Simulation summary

LiCsTeBr₅Cl (space group P1)
functional: evGW0@PBEsol
calculated energy band gap: 4.57 eV

AlGaScN₃ (space group P6₃mc)
functional: GGA-PBEsol
θ_D^el: 606.2 K

AlRu₂Sc₂ (space group Immm), +1.6% biaxial strain in the (001) plane
functional: OFR2
near-Fermi-level density of states (DOS, window half-width ≈ 0.2 eV): 0.630 states/eV per atom

AlPSiSe (space group P3m1)
functional: MACE-MPA-0+D3(BJ) (machine-learned potential)
minimum optical phonon frequency ω_min at the Γ point (imaginary modes negative): 73.50 cm^-1

Zn2SiO4 (space group I-42m)
functional: HSE
calculated energy band gap: 4.54 eV
measured: Zn2SiO4 (willemite, R-3): band gap 5.4 eV

AlAgSeTe (space group I2₁2₁2₁)
functional: r²SCAN
static k value: 9.2

cubic CaSiO3 perovskite (space group Pm-3m), +4.5% biaxial strain in the (110) plane, other dimensions held
functional: B1WC
calculated energy band gap: 4.28 eV

Bi₂LaO₄Br (space group P4/mmm), -0.8% uniaxial strain along [100]
functional: GGA-PBEsol
mean atomic volume: 18.0 A^3/atom

ZnHgSTe (space group I2₁2₁2₁), +1.5% uniaxial strain along [001]
functional: r²SCAN
mean atomic volume: 27.0 A^3/atom

Cd₄Mg₃S₅Se₂ (space group R3m), on the lattice of Mg3Zn4S5Se2
functional: HSE
calculated energy band gap: 2.91 eV

Ga₂InBSb₄ (space group Pm)
functional: r2SCAN+D4
mean atomic volume: 27.2 A^3/atom

KVOBr3Cl (space group P1), +0.75% biaxial strain in the (001) plane
functional: GGA-PBEsol
mean atomic volume: 25.7 A^3/atom

Cs2Al2P2S (space group C2/m), -1% biaxial strain in the (001) plane
functional: HSE
largest Cs–ligand distance in the first coordination shell: 3.375 Å
out-of-plane strain ε_⊥ for the (001) orientation: 0.652 %

Si5GeS12 (space group C2)
functional: GGA-PBEsol
direction-averaged optical dielectric constant: 4.523
directionally averaged long-wavelength refractive index: 2.127

Au₂Pt (space group P3̄m1)
functional: GGA-PBEsol
near-Fermi-level density of states (DOS, window half-width ≈ 0.2 eV): 0.403 states/eV per atom
average Fermi velocity: 8.185 10⁵ m/s
directionally averaged bare plasma frequency: 6.920 eV
basal-plane Drude plasma energy ħω_p: 7.069 eV
ħω_p,c: 6.611 eV
direction-averaged resistivity scaling figure of merit (ρ_0λ): 8.977 10⁻¹⁶ Ω m²

Al₂Ga₂As₃Sb (space group C2), -1% biaxial strain in the (001) plane
functional: GFN1-xTB (tight binding)
mean atomic volume: 23.6 A^3/atom

Ga₂Ru (space group Fddd), at 3 GPa
functional: revPBE0
mean atomic volume: 13.9 A^3/atom

Al₅N₂As₃ (space group Imm2)
functional: r²SCAN
mean atomic volume: 16.8 A^3/atom

MoAlNb₂ (space group P4/mmm)
functional: MACE-MPA-0 (machine-learned potential)
minimum optical phonon frequency ω_min at the Γ point (imaginary modes negative): 121.9 cm^-1

delafossite AlCuO₂ (space group R3̄m)
functional: HSE
mean atomic volume: 10.0 A^3/atom
measured: volume 10.04 Å³/atom (diffraction)

BiZnO₂I (space group I4mm)
functional: r²SCAN
calculated energy band gap: 1.97 eV

Al₄InAs₄Sb (space group Imm2)
functional: GGA-PBEsol
minimum optical phonon frequency ω_min at the Γ point (imaginary modes negative): 49.90 cm^-1

BiVO4 (space group C2)
functional: r2SCAN+D3(BJ)-ATM
mean atomic volume: 15.0 A^3/atom
measured: BiVO4 (Pbcn): volume 13.44 Å³/atom (diffraction)

GaCuSe₂ (space group P4₂/m)
functional: PET-OMAD-S (machine-learned potential)
minimum optical phonon frequency ω_min at the Γ point (imaginary modes negative): 53.24 cm^-1

CuAl2-type CuIn₂ (space group I4/mcm), +3% shear strain between [001] and [100]
functional: r²SCAN
calculated energy band gap: 0.00 eV

GaAl₃C₂O₂ (space group Fmm2), -0.8% uniaxial strain along [010]
functional: HISS
calculated minimum direct energy gap: 2.910 eV
E_strain: 0.580 meV per atom
σ_uniaxial (tensile > 0): -2.058 GPa

TlCs₄ICl₄ (space group I4/m)
functional: r2SCAN+SOC
remark: doubtful
m_e*: 0.69 m_e

ZrO₂ (space group P4₂/nmc), +4.5% shear strain between [100] and [001]
functional: LDA
E_strain: 3.216 meV per atom
shearing stress: 2.066 GPa

Ru₃W₅ (space group Pm)
functional: LDA
near-Fermi-level density of states (DOS, window half-width ≈ 0.2 eV): 0.842 states/eV per atom

SnCd4Se5 (space group I-4), +1% biaxial strain in the (001) plane
functional: r²SCAN
mean atomic volume: 30.7 A^3/atom

PtNiGeSi (space group Pmn21)
functional: HSEsol+SOC
calculated energy band gap: 0.00 eV

Al₃P₂As (space group C222), at 4.5 GPa
functional: r2SCAN0
calculated energy band gap: 2.78 eV